[GGA-PBEsol] Mg₂Rh (I4/mmm, no. 139): ratio of the largest to the smallest principal resistivity = 1.34, phonon-limited electrical resistivity at room temperature in the lowest-resistivity direction = 5.33 μΩ-cm, resistivity of a square wire of width 8 nm at room temperature = 18.2 μΩ-cm, Drude scattering time τ at room temperature = 25.9 fs, DFT-PBEsol intraband plasma frequency = 5.43 eV, ρ_ph(77 K) from Ziman's resistivity formula = 1.01 μΩ-cm
[GGA-PBEsol] CaCoRuAs2 (I-4m2): ratio of the largest to the smallest principal resistivity = 2.02, phonon-limited electrical resistivity at room temperature in the lowest-resistivity direction = 31.86 μΩ-cm, resistivity of a square wire of width 8 nm at room temperature = 43.0 μΩ-cm, Drude scattering time τ at room temperature = 6.9 fs, DFT-PBEsol intraband plasma frequency = 3.85 eV, ρ_ph(77 K) from Ziman's resistivity formula = 9.50 μΩ-cm
[GGA-PBEsol] AuTh₂ (I4/mcm, no. 140): ratio of the largest to the smallest principal resistivity = 1.51, phonon-limited electrical resistivity at room temperature in the lowest-resistivity direction = 43.34 μΩ-cm, resistivity of a square wire of width 8 nm at room temperature = 52.3 μΩ-cm, Drude scattering time τ at room temperature = 5.2 fs, DFT-PBEsol intraband plasma frequency = 4.08 eV, ρ_ph(77 K) from Ziman's resistivity formula = 12.71 μΩ-cm
[GGA-PBEsol] In3Se4 (R-3m): ratio of the largest to the smallest principal resistivity = 4.53, phonon-limited electrical resistivity at room temperature in the lowest-resistivity direction = 40.34 μΩ-cm, resistivity of a square wire of width 8 nm at room temperature = 64.8 μΩ-cm
[GGA-PBEsol] C₄TaTi₃ (Pm-3m, no. 221): ratio of the largest to the smallest principal resistivity = 1.00, phonon-limited electrical resistivity at room temperature in the lowest-resistivity direction = 13.37 μΩ-cm, resistivity of a square wire of width 8 nm at room temperature = 20.1 μΩ-cm
[GGA-PBEsol] barium monosilicide (Cmcm, no. 63): ratio of the largest to the smallest principal resistivity = 5.82, phonon-limited electrical resistivity at room temperature in the lowest-resistivity direction = 29.03 μΩ-cm, Drude scattering time τ at room temperature = 19.2 fs, DFT-PBEsol intraband plasma frequency = 2.04 eV, ρ_ph(77 K) from Ziman's resistivity formula = 10.50 μΩ-cm, temperature coefficient of resistivity (TCR) due to electron-phonon scattering at room temperature = 0.36 % per K
[GGA-PBEsol] D022-Ga₃Ti: ratio of the largest to the smallest principal resistivity = 1.11, phonon-limited electrical resistivity at room temperature in the lowest-resistivity direction = 11.31 μΩ-cm, resistivity of a square wire of width 8 nm at room temperature = 28.1 μΩ-cm, Drude scattering time τ at room temperature = 19.3 fs, DFT-PBEsol intraband plasma frequency = 4.66 eV, ρ_ph(77 K) from Ziman's resistivity formula = 1.55 μΩ-cm
[GGA-PBEsol] fluorite-type LaH2 (Fm-3m): ratio of the largest to the smallest principal resistivity = 1.00, phonon-limited electrical resistivity at room temperature in the lowest-resistivity direction = 15.92 μΩ-cm, resistivity of a square wire of width 8 nm at room temperature = 31.9 μΩ-cm, Drude scattering time τ at room temperature = 19.8 fs, DFT-PBEsol intraband plasma frequency = 3.94 eV, ρ_ph(77 K) from Ziman's resistivity formula = 2.79 μΩ-cm [expt.: LaH2 (Fm-3m): plasma energy = 3.88 eV (film, ellipsometry)]